First-principles data

## V8W in #139, (100) facet, 8.9-Å-thick slab
SG4 results
work function: 3.69 eV

## YScAu2Ga2 in #164, (11-20) facet, 8.8-Å-thick slab
HISS results
work function: 4.32 eV

## YNiSiN in P4/nmm, (100) surface, 7.2 Å film
r2SCAN results
work function: 3.57 eV

## Ti2Pt3 in #63, (010) facet, 7.1-Å-thick slab
rev-vdW-DF2 results
work function: 4.63 eV

## MgLa2Pt2Al3 in #8, (010) facet, 8.7-Å-thick slab
PBEsol results
work function: 3.72 eV

## Sc4InGeC2 in P-6m2, (11-20) surface, 4.9 Å film
r2SCAN results
work function: 3.15 eV

## Ta5Nb4Ru in #123, (110) facet, 9.1-Å-thick slab
r²SCAN+SOC results
work function: 4.60 eV

## La2NiCuGe2 in P-6m2, (11-20) surface, 8.3 Å film
HSE06 results
work function: 3.76 eV

## Co2PtNi8 in C2/m, (100) surface, 18.4 Å film
r2SCAN results
work function: 4.49 eV

## AgCuNiSn in #166, (10-10) facet, 5.0-Å-thick slab
PBEsol results
work function: 4.48 eV

## NbRh2Zn in #139, (100) facet, 4.0-Å-thick slab
r²SCAN+D3(BJ)-ATM results
work function: 4.66 eV

## VMo in #221, (110) facet, 12.9-Å-thick slab
r²SCAN+rVV10 results
work function: 4.79 eV

## In3Se4, two-dimensional structure
r²SCAN+SOC results
remark: doubtful
work function: 5.11 eV

## TaRh2Al, (110) surface slab, ~10 Å thick
N12 results
work function: 4.37 eV

## Ga in #63, (110) facet, 10.5-Å-thick slab
SOGGA results
work function: 4.15 eV
measured: Ga (Cmce): work function = 4.2 eV

## PtAg2Cu4 in #160, (11-20) facet, 5.4-Å-thick slab
HSE06 results
work function: 4.36 eV

## AuBi, (10-10) film, about 12 Å thick
LDA results
work function: 4.09 eV

## Au5CuBi4, (110) surface slab, ~12 Å thick
HSE06 results
work function: 4.37 eV

## Ta5W4Pt in #123, (110) facet, 9.1-Å-thick slab
HSE06 results
work function: 4.83 eV

## Hf2TaC2N in #156, (11-20) facet, 4.8-Å-thick slab
PBEsol results
work function: 3.78 eV

## RhPt4, (110) surface slab, ~9 Å thick ({210} of the parent cubic lattice), outermost Pt replaced by Pd
LDA results
work function: 5.27 eV

## YScSb in #129, (100) facet, 4.3-Å-thick slab
LDA results
work function: 3.47 eV

## Ti2NbAl5 in #139, (100) facet, 7.8-Å-thick slab
HSE06 results
work function: 4.31 eV

## Ni3Ge2 in #166, (0001) facet, 12.2-Å-thick slab
LDA results
work function: 4.80 eV

## V3Mo, (100) surface slab, parent-cubic {100} orientation, with a thickness of about 9 Å
r2SCAN results
work function: 3.91 eV

## Sc2Pt2Ga, (100) film, about 8 Å thick (on the ordered crystal's own axes)
r2SCAN results
work function: 4.22 eV

## Ni4InSn6 in I-42m, (001) surface, 9.4 Å film
optB86b-vdW results
work function: 4.49 eV

## Al2C in #194, (10-10) facet, 13.5-Å-thick slab
MS-B86bl results
remark: doubtful
work function: 3.24 eV

## HfCo2B2 in #139, (100) facet, 3.4-Å-thick slab
HSE06 results
work function: 4.26 eV

## Cu2P, (111) surface slab, ~12 Å thick, outermost Cu replaced by Au
HSE06 results
remark: doubtful
work function: 4.53 eV

## LaYS2 in #166, (11-20) facet, 5.9-Å-thick slab
PBEsol results
work function: 2.46 eV

## CoIn5 in #140, (100) facet, 10.4-Å-thick slab
r2SCAN results
work function: 4.08 eV